Simulation summary

## tetragonal NiCoS$_2$ in P-4m2, +1.5% uniaxial strain along [100]
HSE06 results
magnetic moment per atom: 0.2 μB/atom

## tetragonal Cs$_2$MnCl$_4$Br$_2$ in I4/mmm
BLYP results
magnetic moment per atom: 0.3 μB/atom

## MgMnO$_3$ ilmenite
LDA results
remark: not the ground state
magnetic moment per atom: 0.6 μB/atom

## monoclinic AcCuF$_6$ in C2/m
PBEsol results
magnetic moment per atom: 0.0 μB/atom

## B2 CoSi, +0.5% uniaxial strain along [001]
HSE06 results
magnetic moment per atom: 0.5 μB/atom

## tetragonal CoPd$_2$Al$_3$ in P4/mmm
HSE06 results
remark: doubtful: it relaxed to a cell whose proportions differ from the given one's by over 8%
magnetic moment per atom: 0.2 μB/atom

## hexagonal MnAuGa in P6$_3$/mmc
r²SCAN results
magnetic moment per atom: 1.4 μB/atom

## rhombohedral RuCo$_2$Ni$_2$ in R-3m, +1.6% biaxial strain in the (0001) plane, other dimensions held
HISS results
magnetic moment per atom: 1.5 μB/atom

## tetragonal Fe$_2$Sb in P4/nmm
HSE06 results
magnetic moment per atom: 2.0 μB/atom

## rhombohedral Li$_2$RuBr$_6$ in R-3
PBEsol results
magnetic moment per atom: 0.2 μB/atom

## monoclinic BaMnSO in P2$_1$/m, +2% biaxial strain in the (010) plane
N12-SX results
magnetic moment per atom: 0.0 μB/atom

## HfCo2Ga in Fm-3m, -3% uniaxial strain along [111]
r²SCAN results
magnetic moment per atom: 0.3 μB/atom
experiment: unstrained HfCo2Ga (Fm-3m): saturation moment per atom = 0.15 μB